crystal & symmetry & system & measured & functional & remark & result \\
\hline
Zn3LiAg4 & Im-3m & - & - & AM05 & - & theoretical band gap 0.00 eV \\
AuCoTi2Ge2 (1 0 0) & Pmn21 & 7.6 Å thick & - & PBEsol & - & mean distance to the nearest neighbour 2.421 Å; distance between the film's outermost nuclei 6.849 Å; shortest distance between two atoms 2.312 Å \\
Mg2PCl & P-6m2 & - & - & PBEsol & - & formation energy -0.95 eV per atom \\
Al5Rh2Ru3 & C2/m & Sn atom occupying an Al lattice site (next to 4 Rh and 4 Ru), 20% Sn substitution & - & r²SCAN & - & density of states within about 0.4 eV of the Fermi level 0.250 states/eV per atom \\
NiLaBN & P4/nmm & S atom occupying a N lattice site, 25% S substitution & - & PBEsol & doubtful & lattice constant c 7.395 Å \\
clinopyroxene FeCaSi2O6 & - & N atom occupying an O lattice site (site 1 of 3), 8.33% N substitution & - & AM05 & - & net spin moment of the cell 9 μB; largest spin moment on one atom 3.832 μB \\
Bi2Sb2SeTeS4 & - & sheet & - & PBE & - & mean distance to the nearest neighbour 2.751 Å; height between the outermost atoms 7.112 Å; lattice constant a 4.078 Å; lattice constant b 7.069 Å; mean distance from Te to its 3 nearest neighbours 3.011 Å; mean distance from S to its 3 nearest neighbours 2.777 Å \\
PbSnS2 & R-3m & (10-10) surface, 8.3 Å film & - & LDA & - & ionization potential 4.78 eV \\
Pb3HgNa4Li8 & Pm-3m & - & - & PET-OMat-S (machine-learned potential) & - & volume 21.7 Å³ per atom \\
Zn2HgCd3Se6 & P3m1 & neutral vacant Zn site (site 1 of 2), 36-atom simulation cell, with respect to the elemental phases & - & PBE & - & formation energy 3.00 eV \\
BaSrTiSnO6 & I-4 & - & - & PBEsol & - & lattice constant a 5.665 Å; lattice constant c 8.055 Å; density 6.263 g/cm³; mean distance to the nearest neighbour 2.123 Å; shortest distance between two atoms 1.961 Å \\
Ba2F2BrCl & P4mm & neutral vacant F site, 24-atom simulation cell & - & HSE06@PBE & - & theoretical widest gap near the Fermi level 4.630 eV; theoretical gap between filled and empty levels 1.080 eV; net spin moment of the cell 1 μB; largest spin moment on one atom 0.029 μB \\
ordered Mg0.25Cd0.25Hg0.25Zn0.25Te & I-4 & neutral Zn on the Mg site, 32-atom simulation cell, with respect to the elemental phases & - & PET-OMAD-S (machine-learned potential) & - & formation energy 0.84 eV \\
mixed-valence perovskite AuCsBr3 (1 0 0) & - & 4.0 Å thick & - & PBE & - & mean distance to the nearest neighbour 2.718 Å; distance between the film's outermost nuclei 3.491 Å; shortest distance between two atoms 2.409 Å \\
Sb2S3 (antimony sulfide) & C2/m & isolated sheet, 1 ML & bulk Sb2S3 (Pnma): smallest direct gap 1.72 eV (single crystal, direct, optical absorption) & HSE06@PBE & - & theoretical smallest direct gap 1.943 eV \\
ordered Ga0.8Al0.2P0.4As0.6 & Cm & - & - & PET-OMAD-S (machine-learned potential) & - & shear modulus (Hill average) 39.56 GPa; Young's modulus (Hill average) 100.1 GPa; highest zone-centre vibration of the computed cell 411.9 cm⁻¹; Poisson's ratio (Hill average) 0.265; Vickers hardness (empirical estimate) 5.974 GPa; longitudinal speed of sound in a polycrystal 5.222 km/s \\
MoNbS4 & C2/m & isolated sheet, 2-layer slab & - & PBE+D3(BJ) & - & mean distance to the nearest neighbour 2.417 Å; height between the outermost atoms 9.108 Å; mean spacing of the layers 5.959 Å \\
PtCo2Fe3 (1 1 0) & P4/mmm & 3.9 Å thick & - & r²SCAN & - & density of states within about 0.2 eV of the Fermi level 0.615 states/eV per atom; spin polarisation near the Fermi level -42.37 %; largest spin moment on one atom 3.206 μB \\
GaS (gallium(II) sulfide) & - & isolated sheet & - & HSE03 & - & ionization potential 6.60 eV \\
ordered In0.5Ga0.5N (11-20) & P3m1 & 8.4 Å thick & In0.5Ga0.5N (alloy, wurtzite, P63mc): band gap 1.75 eV (film, 295 K, optical absorption) & vdW-DF2 & - & theoretical band gap 0.73 eV \\
Ti5NbHf2Si8 & Pmm2 & Y atom occupying a Hf lattice site (site 1 of 2), site fraction 1/4 & - & PET-OMat-S (machine-learned potential) & - & substitution energy 0.21 eV \\
Al (aluminum) & - & (001)-oriented film, thickness ≈ 10 Å & - & PBEsol+SOC & - & work function 4.34 eV \\
PbSb2O6 (lead metaantimonate) & P-31m & (11-20) slab, 5.4 Å thick & - & PBE & - & electron affinity 4.37 eV \\
ordered MgSn0.5Ge0.5O3 & R3 & neutral vacant Sn site, 40-atom simulation cell, with respect to the elemental phases & - & PET-OMat-S (machine-learned potential) & - & formation energy 9.82 eV \\
Rh (rhodium metal) & - & (0 0 1) slab, 3.8 Å thick & - & PET-MAD-S 1.6 (machine-learned potential) & - & surface energy 2.67 J/m² \\
α-tin monoxide & P4/nmm & - & volume 17.46 Å³/atom (diffraction) & LDA & - & volume 16.7 Å³ per atom \\
Ge2Bi3SbTe8 & Pm & sheet, 2 layers & - & r2SCAN+rVV10 & doubtful & electron affinity 4.21 eV \\
Ni (nickel) & - & - & ordered moment 0.6 μB (fcc, for Ni, 0 K, neutron diffraction) & PBE & - & density of states within about 0.2 eV of the Fermi level 1.698 states/eV per atom; mean Fermi velocity 2.772 10⁵ m/s; spin polarisation near the Fermi level -79.83 %; largest spin moment on one atom 0.649 μB \\
ordered Ga0.75Al0.25Sb0.5As0.5 & Pmm2 & neutral vacant Ga site (site 2 of 4), 32-atom simulation cell, with respect to the elemental phases & - & PET-OMat-S (machine-learned potential) & - & formation energy 1.82 eV \\
trigonal tellurium & P3121 & neutral vacancy, 27-atom simulation cell & - & LDA & - & mean outward shift of the defect site's first shell of neighbours -0.076 Å; largest shift of a host atom 0.338 Å \\
AlIn2As3 & I-4m2 & neutral vacant As site (next to 2 Al and 2 In), 30-atom simulation cell & - & PBE & - & mean outward shift of the defect site's first shell of neighbours -0.058 Å; largest shift of a host atom 0.583 Å \\
fluorite-type CuAl2 & Fm-3m & neutral vacant Cu site, 24-atom simulation cell & - & PBEsol & - & density of states within about 0.4 eV of the Fermi level 0.299 states/eV per atom \\